Calculated properties

At the r²SCAN level, W2N (P63/mmc) shows a c-axis resistivity scaling figure of merit (ρ_0λ) of 8.151 10⁻¹⁶ Ω m².

According to HSE, SiGe2 (P-3m1) has a theoretical direct band gap of 1.376 eV.

According to GGA-PBEsol, CsRbPtH2 (R3m) has a bulk modulus K of 14 GPa.

According to LDA, ordered Hf0.5Zr0.5O2 (Cmmm) (at p = 12 GPa) has a V/N of 11.7 Å3/atom.

According to GGA-PBEsol, BeSeO4 (I-4) (remark: without LO-TO splitting) has a highest Γ-point phonon frequency of 866 cm-1.

According to r²SCAN+D3(BJ), AuCuSi (F-43m) has a heat of formation of 0.05 eV per atom.

According to HSE, Mn3Pt (P4mm) (remark: not the ground state) has a density of states within about 0.4 eV of the Fermi energy of 0.297 states/eV per atom and a max. atomic spin moment m_s of 4.410 μB. Experiment gives Mn3Pt (Pm-3m) an ordered moment of 3 μB (for Mn, 77 K, neutron powder diffraction).

At the HSE level, AuAs (P21/m) shows a theoretical energy gap of 0.00 eV.

According to GGA-PBEsol, B1 ZnO (uniaxial strain ε = +1% along [001]) has a V/N of 9.8 Å3/atom. Measurements on unstrained ZnO (P63mc) find a volume of 11.80 Å³/atom (diffraction).

At the GGA-PBEsol level, RbLiCdS2 (P3m1) shows a bulk modulus K of 36 GPa.

At the PET-OMAD-S (machine-learned potential) level, LiTiRhGe (F-43m) shows a heat of formation of -0.73 eV per atom.

According to HSE, Ag2ZnPbS4 (I-4) has a theoretical direct band gap of 0.805 eV.